Computed values

According to HSE06, with r2SCAN's spin-orbit correction and a shift set by hand, monoclinic AsSbSe3 [P2_1/c] (light: 638, lifetime: 1, gap: HSE06, bands: semilocal, electron mobility: 45, hole mobility: 70, shift: -0.06) (remark: with an input set by hand) has a calculated bandgap of the PV cell absorber of 1.61 eV. According to HSE06, with r2SCAN's spin-orbit correction, tetragonal As2GeMg [I-42d] has a calculated bandgap of the PV cell absorber of 1.52 eV. According to HSE06, with r2SCAN's spin-orbit correction, rhombohedral AsHgP [R3m] has a calculated bandgap of the PV cell absorber of 0.83 eV. At the HSE06, without spin-orbit coupling level, zinc-blende BP [F-43m] shows a calculated bandgap of the PV cell absorber of 1.95 eV. Experimentally, it has a band gap of 2.0 eV (300 K). According to G0W0 from r2SCAN, with r2SCAN's spin-orbit correction, Na2PtS2 [Cmc21] (light: 405, lifetime: 1, gap: G0W0, bands: semilocal) has a calculated bandgap of the PV cell absorber of 2.62 eV. According to HSE06, with r2SCAN's spin-orbit correction, orthorhombic Be2Te3Zn [Imm2] (light: lamp, lifetime: 1, gap: HSE06, bands: semilocal) has a calculated bandgap of the PV cell absorber of 2.42 eV. At the HSE06, with r2SCAN's spin-orbit correction level, ScAlTe3 [Cmc21] shows a calculated bandgap of the PV cell absorber of 1.15 eV. According to G0W0 from r2SCAN, with r2SCAN's spin-orbit correction, MgGeAsP [I212121] (light: 520, lifetime: 1, gap: G0W0, bands: semilocal) has a calculated bandgap of the PV cell absorber of 2.13 eV. According to HSE06, with r2SCAN's spin-orbit correction, orthorhombic Rb2S3 [Cmc2_1] has a calculated bandgap of the PV cell absorber of 2.39 eV. At the HSE06, with r2SCAN's spin-orbit correction level, tetragonal AlCuGeSe4 [I-4] shows a calculated bandgap of the PV cell absorber of 1.95 eV. Experiment gives AlCuGeSe4 (tetragonal) a band gap of 2.25 eV. According to HSE06, with r2SCAN's spin-orbit correction and a shift set by hand, anti-Ruddlesden–Popper Ca4As2O [I4/mmm] (light: lamp, lifetime: 1, gap: HSE06, bands: semilocal, shift: -0.13) (remark: with an input set by hand) has a calculated bandgap of the PV cell absorber of 1.73 eV. At the HSE06, with r2SCAN's spin-orbit correction level, orthorhombic CdMgSe2 [Pmn2_1] shows a calculated bandgap of the PV cell absorber of 2.33 eV.